Simulation summary

compound	space group	system	observed	functional	remark	result
ordered Ba0.75Sr0.25O	Pm-3m, No. 221	-	-	HSE06+BSE	-	n at 589 nm including e–h interaction 2.073
TaSe2	R-3m, No. 166	strained +2.25% in shear between [1-100] and [11-20]	-	rVV10	-	lowest zone-center optical phonon frequency (negative if imaginary) 133.1 cm⁻¹
Cs2K2Mg4Bi3Sb	I4mm	-	-	r²SCAN	-	E_form -0.65 eV/atom
Mg2PbGeN4	Pmn21	-	-	r²SCAN	doubtful	static k value 11.2
Ca2VAsO7	Cm, No. 8	uniaxial [100] strain of +0.5%	-	GGA-PBEsol	without LO-TO splitting	highest optical phonon frequency at Γ 912 cm⁻¹
IrRh3	Pmmm	-	-	AM05	-	mean atomic volume 13.5 A^3/atom
CdAl2S4	P-42m	-	CdAl2S4 (tetragonal, I-4): band gap = 4.2 eV (approximate)	HSE03	-	calculated energy gap 3.23 eV
MgPtPd2	P4/mmm, No. 123	(001) in-plane biaxial strain of -1%	-	r²SCAN	-	cell parameter a 3.912 Å; unit-cell edge length c 3.944 Å; volumetric mass density 11.89 g/cc; nearest-neighbor distance averaged over all atoms 2.766 Å; shortest Pt–X distance (X in the first shell) 2.766 Å; longest Pt bond length in the first coordination shell 2.778 Å
CaMg2CdO4	Cmmm, No. 65	(001) in-plane biaxial strain of +1.5%	-	GGA-PBEsol	doubtful: two programs disagree under PBEsol	lowest zone-center optical phonon frequency (negative if imaginary) 47.09 cm⁻¹
Mg2HgZn2Te5	R3m	at 0.5 GPa	-	PET-OMAD-S (machine-learned potential)	-	lowest zone-center optical phonon frequency (negative if imaginary) 14.82 cm⁻¹
CsLiS	P-6m2	-	-	GGA-PBEsol	-	elastic stiffness constant C33 52.87 GPa; elastic stiffness constant C44 13.54 GPa; Voigt-Reuss-Hill Poisson ratio ν_VRH 0.246; aggregate compressional wave velocity V_P 3.635 km s⁻¹; S-wave velocity of the polycrystalline material 2.110 km s⁻¹; Θ_D (elastic) 234.1 K
GaTaO4	Cmmm, No. 65	uniaxial ε_[100] = +3%, ε_⊥ = 0	unstrained GaTaO4 (P2/c): band gap = 4.61 eV (powder, diffuse reflectance)	HSE	-	calculated energy gap 3.43 eV